Computed values

- orthorhombic V3CrMn [Cmcm, No. 63], (001) facet, 6.1 Å thick layer: r2SCAN+rVV10 calculated electronic band gap 0.0 eV
- orthorhombic CaNbO3, (001) facet, 5.5 Å thick layer: DFT (r2SCAN) avg. NN distance rNN 2.015 Å, slab thickness between the outermost nuclei 4.519 Å, smallest interatomic separation 1.837 Å
- rhombohedral Cd4ZnO5 [R3m, No. 160], (11-20) facet, 5.2 Å thick layer: vdW-DF-C09 ionization potential 5.5 eV
- monoclinic Sr2IrGa2 [C2/m, No. 12], (010) facet, 8.7 Å thick layer: DFT (PBEsol) avg. NN distance rNN 2.716 Å, slab thickness between the outermost nuclei 7.123 Å, smallest interatomic separation 2.425 Å
- orthorhombic In3Ga2N5 [Imm2, No. 44], neutral antisite Ga on the In sublattice (site 1 of 2), supercell of 30 atoms: hybrid DFT (HSE06) calculated widest DOS gap near the Fermi level EF 1.231 eV, calculated HOMO-LUMO energy gap ΔEHL 1.231 eV
- orthorhombic Fe4OF7 [Imm2, No. 44]: DFT (r2SCAN) calculated widest DOS gap near the Fermi level EF 0.289 eV, calculated HOMO-LUMO energy gap ΔEHL 0.000 eV
- rhombohedral Sr3InCrO6 [R-3c, No. 167], Si substituting for In, on 1 of 4 sublattice sites: PBEsol+DMFT (remark: not the ground state) maximum PM-phase persistent d-shell moment 2.917 μ_B, maximum short-time (τ = 0) d-shell moment 3.048 μ_B
- lacunar spinel V4GaSe8 [F-43m, No. 216], (001) facet, 5.0 Å thick layer: DFT (r2SCAN) work function φ 5.0 eV
- scheelite-type CaMoO4 [I41/a, No. 88], Co substituting for Ca, doped with 10% cobalt: hybrid DFT (HSE06) calculated widest DOS gap near the Fermi level EF 4.799 eV, calculated HOMO-LUMO energy gap ΔEHL 4.799 eV, net spin magnetisation per cell 3 μ_B, maximum site-projected spin moment 2.732 μ_B [experiment: undoped CaMoO4 (tetragonal scheelite, I41/a): band gap = 3.79 eV (powder, UV-vis diffuse reflectance)]
- CaAu2Al [R-3m], (11-20) surface, 4.5 Å film: DFT (r2SCAN) avg. NN distance rNN 2.644 Å, slab thickness between the outermost nuclei 2.765 Å, smallest interatomic separation 2.571 Å
- cubic LaYRhCu [F-43m, No. 216], (110) facet, 4.9 Å thick layer: PET-OMAD-S (machine-learned potential) surface formation energy 0.7 J/m²
- monoclinic Ba2Cu3AgO4 [C2/m, No. 12]: DFT (r2SCAN) heat of formation -1.5 eV per atom
- hexagonal PtAg5 [P-6m2, No. 187], Au substituting for Ag (site 2 of 3), on 1 of 20 sublattice sites: DFT (r2SCAN) (remark: doubtful) density of electronic states g(E) within roughly 0.4 eV on either side of the Fermi level 0.332 states/eV per atom
- orthorhombic Pd6NiIn5 [Immm, No. 71], (001) facet, 19.4 Å thick layer: hybrid DFT (HSE06) work function φ 4.3 eV
- monoclinic Cs2BaCdHgS4 [Cm, No. 8]: DFT (r2SCAN) calculated electronic band gap 1.8 eV
- tetragonal YVO4 [I41/amd, No. 141], Cr substituting for vanadium, on 1 of 8 sublattice sites: hybrid DFT (HSE06) (remark: doubtful) calculated widest DOS gap near the Fermi level EF 2.387 eV [experiment: undoped YVO4 (I41/amd): band gap = 3.5 eV (host of activated phosphor)]
- IrCoRhAl4 [Amm2]: MACE-MPA-0 (machine-learned potential) mean atomic volume 14 Å3/atom
- orthorhombic Ni3P [Cmcm, No. 63], (001) facet, 6.6 Å thick layer: r2SCAN+rVV10 surface formation energy 2.4 J/m²
- rhombohedral Ru3Rh3Co [R3m, No. 160]: PBEsol+DMFT calculated electronic band gap 0.0 eV
- ScIn3GaN5 [R3m], (11-20) surface, 5.2 Å film: AM05 ionization potential 4.4 eV
- triclinic Pd8CdGa3 [P1, No. 1]: DFT (PBEsol) mean atomic volume 15 Å3/atom
- orthorhombic NbPdSi [Pnma, No. 62], (010) facet, 9.4 Å thick layer: optB86b-vdW density of electronic states g(E) within roughly 0.2 eV on either side of the Fermi level 0.770 states/eV per atom
- SrCuNiF6 [C2], neutral F vacancy (site 3 of 3), 27-atom cell: LC-ωPBE calculated HOMO-LUMO energy gap ΔEHL 5.047 eV, net spin magnetisation per cell 8 μ_B, maximum site-projected spin moment 1.783 μ_B
- monoclinic MgCdSe2 [Cm, No. 8]: HISS calculated widest DOS gap near the Fermi level EF 2.841 eV, calculated HOMO-LUMO energy gap ΔEHL 2.841 eV
- CaMnCl4, Cr substituting for Mn in a sheet, on 1 of 6 sublattice sites: DFT (PBEsol) net spin magnetisation per cell 29 μ_B, maximum site-projected spin moment 4.463 μ_B
- Co2Ni2PdPt5Cu6 [P1]: DFT (PBEsol) heat of formation 0.0 eV per atom
- wolframite-type ScTaO4, Ag substituting for Sc, doped with 25% silver: hybrid DFT (HSE06) a-axis length 4.797 Å, lattice constant b 5.711 Å, length of lattice vector c 5.127 Å, ⟨dNN⟩ (dopant site, 6-fold coordination) 2.151 Å, relative change in volume per atom 0.752 %
- cubic RuRh7 [Fm-3m, No. 225], neutral antisite Ru on the Rh sublattice (next to 12 Rh), supercell of 32 atoms: hybrid DFT (HSE06) density of electronic states g(E) within roughly 0.4 eV on either side of the Fermi level 0.928 states/eV per atom
- tetragonal Pt7SnSb2 [I4/mmm, No. 139]: DFT (r2SCAN) heat of formation -0.3 eV per atom
- rhombohedral Nb8FeS9 [R3m, No. 160], two solute atoms near each other: DFT (r2SCAN) density of electronic states g(E) within roughly 0.4 eV on either side of the Fermi level 0.563 states/eV per atom, DOS spin polarization near EF -12.73 %, net spin magnetisation per cell 5.397 μ_B, maximum site-projected spin moment 3.163 μ_B
- RhGaSe3 [P21/m]: r2SCAN+D3(BJ) harmonic average of the effective mass of holes over crystal directions 0.765 m_e
- monoclinic Sn2ZrF8 [C2/m, No. 12], Au substituting for Sn, on 1 of 6 sublattice sites: r2SCAN+rVV10 (remark: doubtful: it includes the strain energy of another functional's geometry) ΔE_sub 4.9 eV